Within r2SCAN, Sn2CSi2 (R3m) is found to have a mean atomic volume of 22 Å3/atom. ordered Ge0.125Si0.875 (Pm) was studied in r2SCAN, where its mean atomic volume equals 20 Å3/atom. Within PBE, Mn3Au3O8 (R32) (remark: doubtful) is found to have a mean atomic volume of 13 Å3/atom. ordered PdGe0.5Si0.5 (Pmn21) ((100)-plane biaxial strain: -1%) was studied in PET-OMat-S (machine-learned potential), where its mean atomic volume equals 16 Å3/atom. Within r2SCAN+D3(BJ)-ATM, InAl2P2As (P3m1) is found to have a mean atomic volume of 23 Å3/atom. ZrNbO4 (P-4m2) ((001)-plane biaxial strain: -1.5%) was studied in PBEsol, where its mean atomic volume equals 10 Å3/atom. Within r2SCAN, PbTaO3 (Pm-3m) is found to have a mean atomic volume of 13 Å3/atom. Within PBE+D3(BJ), Hf3SnSe8 (P-3m1) (-0.8% biaxial strain in the (0001) plane) is found to have a mean atomic volume of 25 Å3/atom. Within PET-OMat-S (machine-learned potential), Mn3Fe3GaBi (P-6m2) is found to have a mean atomic volume of 14 Å3/atom. bcc Cr was studied in ADP (force field), where its mean atomic volume equals 12 Å3/atom. Experimentally, Cr (Im-3m) has a volume of 11.99 Å³/atom (diffraction). Within PBE, WGeSi2O8 (C2/m) is found to have a mean atomic volume of 10 Å3/atom. Within PET-OMAD-S (machine-learned potential), HfWO5 (Cm) is found to have a mean atomic volume of 14 Å3/atom.